Calculated properties

the molybdenum cobalt silicide MoCo3Si4 (space group R3) (biaxially strained by -1% in the (0001) plane) was studied in GFN1-xTB (tight binding), where its mean atomic volume equals 13.0 Å³ per atom. Within PBEsol, Fe5Ge (space group P-3m1) (-0.5% biaxial strain in the (11-20) plane) is found to have a mean atomic volume of 11.1 Å³ per atom. the strontium ruthenium sulfide Sr2RuS4 (space group I4/mmm) was studied in WC, where its mean atomic volume equals 22.5 Å³ per atom. Within optB86b-vdW, Ru2NiAl4 (space group R-3m) is found to have a mean atomic volume of 14.3 Å³ per atom. Within rev-vdW-DF2, mercury(I) azide (space group P2_1/c) (at 1 GPa) is found to have a mean atomic volume of 15.8 Å³ per atom. Within r2SCAN, LiNbPt2 intermetallic (space group P4/mmm) is found to have a mean atomic volume of 14.4 Å³ per atom. BiSb3As4Se4 (space group Cm) was studied in r²SCAN+D3(BJ), where its mean atomic volume equals 26.8 Å³ per atom. TaRuCoPt intermetallic (space group Pmmm) was studied in PBEsol, where its mean atomic volume equals 13.7 Å³ per atom. Ga7N3As4 (space group R3m) was studied in PBEsol, where its mean atomic volume equals 17.5 Å³ per atom. Within LDA, Cu3Au-type Pt3In (uniaxial strain ∥ [110]: +0.8%) is found to have a mean atomic volume of 15.7 Å³ per atom. Experiment gives unstrained Pt3In (Pm-3m) a volume of 15.86 Å³/atom (diffraction). the mercury cadmium sulfide HgCd4S5 (space group I-4) was studied in optB88-vdW, where its mean atomic volume equals 25.5 Å³ per atom. Within PBEsol, YSiO (space group R-3m) is found to have a mean atomic volume of 16.8 Å³ per atom. the cadmium manganese silicide CdMnSi (space group P4/nmm) was studied in PBEsol, where its mean atomic volume equals 15.3 Å³ per atom. Within CHGNet 0.3.0 (machine-learned potential), the molybdenum manganese gallium selenide Mo4MnGaSe8 (space group F-43m) is found to have a mean atomic volume of 20.5 Å³ per atom. SrCuO6I (space group P-31c) was studied in PBEsol, where its mean atomic volume equals 13.6 Å³ per atom. Within PBEsol, the scandium hafnium nitride Sc3Hf2N4 (space group R-3m) (uniaxial strain ∥ [0001]: +0.5%) is found to have a mean atomic volume of 12.7 Å³ per atom. Within optPBE-vdW, the calcium palladium chloride CaPdCl4 (space group I4/mcm) is found to have a mean atomic volume of 23.9 Å³ per atom. Ni2GeSi (space group Pmc2_1) (uniaxial strain ∥ [100]: +1.6%) was studied in PET-OMat-S (machine-learned potential), where its mean atomic volume equals 12.9 Å³ per atom. Within LAK, delta-AuSn (space group P63/mmc) (+1.5% uniaxial strain along [0001]) is found to have a mean atomic volume of 25.1 Å³ per atom. In the lab, unstrained AuSn (P63/mmc) shows a volume of 22.35 Å³/atom (diffraction). Within PET-OMAD-S (machine-learned potential), MgGeTe2 (space group P4/mmm) is found to have a mean atomic volume of 25.5 Å³ per atom. the magnesium silver hydride Mg2AgH5 (space group Cmcm) was studied in PET-MAD-S 1.6 (machine-learned potential), where its mean atomic volume equals 10.7 Å³ per atom. Y2NiZnO6 (space group R-3) was studied in r2SCAN, where its mean atomic volume equals 10.7 Å³ per atom. manganese aluminum (space group Pm-3m) (biaxially strained by +1.6% in the (001) plane) was studied in r2SCAN (remark: doubtful), where its mean atomic volume equals 14.0 Å³ per atom. AlAu7 (space group P2/m) was studied in BEEF-vdW, where its mean atomic volume equals 18.1 Å³ per atom.